* triclinic Mg7PtV8O16 [P-1, #2]: DFT-HSE06 volume per atom 9.8 Å3/atom
* monoclinic Ag8Ge3SiSe4S8 [Cm, #8]: r2SCANh theoretical E_g (with SOC) 1.58 eV, ρ_calc 5.00 g/cc, energy above the lowest-energy combination of other phases 19 meV atom⁻¹
* (100) monoclinic CoSnAs surface [P21/c, #14]: DFT-r2SCAN (remark: on (100), N next to Sn, H to Co) kinetic barrier to dissociation of surface-bound NH3 with the r2SCAN meta-GGA 1.28 eV, r2SCAN activation energy for NH3 dissociation from the gas phase 0.83 eV, E_FS(NH3 dissociation, adjacent fragments, r²SCAN) 0.10 eV, r²SCAN transition state energy for dissociative chemisorption of NH3 0.832 eV
* tetragonal TaVO4 [I41md, #109]: HSE06 (on a learned potential's structures, which DFT didn't relax again where its forces were small, with any size correction from that potential's own relaxations, and in HSE06's lattice) 3D migration barrier of interstitial H (HSE06) 1.048 eV
* monoclinic Co16FeGe7O32 [Cm, #8]: DFT-HSE06 ΔH_f -1.61 eV per atom
* (131) orthorhombic Zr3CuO surface [Cmcm, #63]: DFT-r2SCAN surface energy σ 1.82 J/m^2
* triclinic Sr16V12O39 [P1, #1]: r2SCAN, with faces that a learned potential relaxed and DFT didn't formation energy of a 5 nm nanoparticle from MLIP-relaxed slabs (no DFT relaxation) -2.917 eV per atom
* CsAu2Bi2 [C2/m], (001) surface: r2SCAN+rVV10 surface energy σ 0.43 J/m^2
* (102) tetragonal Ti2MoPd surface [P4/mmm, #123]: r2SCAN+rVV10 workfunction 4.41 eV
* rhombohedral HgAl2Se2 [R-3m, #166]: vdW-DF3-opt2 ρ_calc 5.04 g/cc, energy above the lowest-energy combination of other phases 32 meV atom⁻¹
* monoclinic AgAlP2S6 [C2, #5]: DFT-HSE06 theoretical min. direct gap 3.17 eV, theoretical E_g (with SOC) 2.82 eV
* tetragonal CaCu2O2 [I41/amd, #141]: r2SCAN+U, scaled to measurement E_em(Mn²⁺) from r²SCAN+U 1.69 eV
* tetragonal ZrCuSn2 [P4/nmm, #129]: DFT-r2SCAN bulk modulus 101 GPa
* triclinic RbBi4Cu3W8O32 [P-1, #2]: DFT-r2SCAN volume per atom 13.7 Å3/atom
* rhombohedral Mg2Ti5C3 [R-3m, #166]: DFT-r2SCAN ΔH_f -0.65 eV per atom
* cubic Ti3V3N [Fd-3m, #227]: DFT-r2SCAN ΔH_f -0.55 eV per atom
* (111) cubic Nb3Ni3C surface [Fd-3m, #227]: DFT-r2SCAN COOH adsorption energy (r2SCAN) -2.64 eV, HCOO adsorption energy (r2SCAN) -3.48 eV, COOH adsorption energy minus HCOO adsorption energy with the r2SCAN meta-GGA functional 0.834 eV
* monoclinic Cd3TeO6: r2SCAN+rVV10 magnetization M 0.00 μB per atom
* monoclinic Ba2MgSi2O7 [C2/c, #15]: DFT-r2SCAN ΔH_f -3.22 eV per atom
* triclinic Lu7Nb8WC16 [P-1, #2]: DFT-r2SCAN ρ_calc 9.93 g/cc, energy above the lowest-energy combination of other phases 14 meV atom⁻¹, cohesive energy 7.24 eV per atom, density of states at the Fermi level 0.21 per eV per atom
* YMnAl [Imma], (031) surface: DFT-r2SCAN workfunction 3.49 eV
* LiSr2Fe2N3 [C2/c]: DFT-r2SCAN volume per atom 15.3 Å3/atom
* CaCu2O4 [I41/a], (001) surface: HSE06, as a correction to r2SCAN (remark: about 0.8 eV more on a face of like energy; a learned potential puts a cut that couldn't be used 0.13 J/m² lower) electron affinity χ calculated with HSE06 4.47 eV, ionization energy of the lowest-energy surface (HSE06) 6.74 eV
* Ti5In2O2 [Imma]: DFT-r2SCAN bulk modulus 120 GPa
* BiZn24V15O64 [Cm]: DFT-r2SCAN volume per atom 11.2 Å3/atom
* Sr2CeO4 [Pbam]: DFT-HSE06 theoretical min. direct gap 4.27 eV, theoretical E_g (with SOC) 4.04 eV
* orthorhombic Ba5(BO3)3Cl [C2221, #20]: DFT-r2SCAN ΔH_f -3.05 eV per atom
* scheelite-type ZrGeO4: DFT-r2SCAN ion-clamped dielectric constant (r²SCAN) 4.52
* rhombohedral InCr(BO3)2 [R-3, #148], bands: r2scan, kelvin: 600: r2SCAN+DMFT on the frontier bands at 600 K single-axis instantaneous local moment (frontier-band DMFT) 3 μB
* rhombohedral Ir3Al4 [R-3m, #166]: DFT-r2SCAN bulk modulus 201 GPa
* BaW2O6(TeO3) [Pnma]: DFT-r2SCAN volume per atom 14.9 Å3/atom; vs observed: volume 14.80 Å³/atom (296 K, diffraction)
* tetragonal CuAlTe2 [I-42d, #122]: TASK theoretical min. direct gap minus E_g (TASK mGGA) 0.05 eV